| Crystal | Symmetry | Case | experiment | Method | Result |
|---|---|---|---|---|---|
| Ga5SbAs6 | #156 | - | - | GGA-PBEsol | ρ 5.190 g/cm3; mean nearest-neighbour (NN) spacing 2.487 Å; lattice constant a 4.022 Å; c-axis lattice parameter 21.01 Å; ⟨d_NN⟩ (Sb site, 4-fold coordination) 2.814 Å |
| FeNbSi | #62 | - | - | GGA-PBE | net magnetic moment μ 0.00 Bohr magnetons per atom |
| InCuAg2 | #25 | - | - | PET-MAD-S 1.6 (machine-learned potential) | formation energy from the elements 0.02 eV per atom |
| NbLi4O4 | #87 | +1% biaxial strain in the (001) plane | - | GGA-PBEsol | lattice constant a 7.706 Å; c-axis lattice parameter 3.231 Å; ρ 3.196 g/cm3; mean nearest-neighbour (NN) spacing 1.931 Å; distance from lithium to the closest atom in its first coordination shell 1.930 Å; maximum first-shell bond length around lithium 2.048 Å |
| Zr3SiO4 | #44 | - | - | GGA-PBE | cell volume per atom 13.0 Å³/atom |
| CuLiO4 | #38 | on the lattice of AgCuO4 | - | GGA-PBEsol | near-Fermi-level density of states (DOS, window half-width ≈ 0.2 eV) 1.136 states/eV per atom |
| BiSbSeTe2 | P21/m | - | - | HSE06+D3(BJ) | theoretical smallest direct gap 0.595 eV |
| ordered AlSe0.5S0.5 | - | atomically thin sheet | - | r²SCAN | ionization potential 6.18 eV |
| ordered Ga0.25Al0.75N | #215 | -2% biaxial strain in the (001) plane | Ga0.25Al0.75N (alloy, wurtzite, P63mc): band gap = 5.25 eV (film, 300 K, deep-UV photoluminescence) | HSE06@PBE | theoretical band gap E_g 4.57 eV |
| Ga2AlPAs2 | P3m1 | -0.75% biaxial strain in the (11-20) plane | - | GFN1-xTB (tight binding) | cell volume per atom 22.6 Å³/atom |
| Mg3CdHgSSe4 | Pm | +1.2% biaxial strain in the (001) plane | - | GGA-PBEsol | cell volume per atom 26.7 Å³/atom |
| L10 ZnPt | - | +2% biaxial strain in the (001) plane | - | MS2 | near-Fermi-level density of states (DOS, window half-width ≈ 0.2 eV) 0.206 states/eV per atom; avg. Fermi velocity v_F 10.87 10⁵ m/s |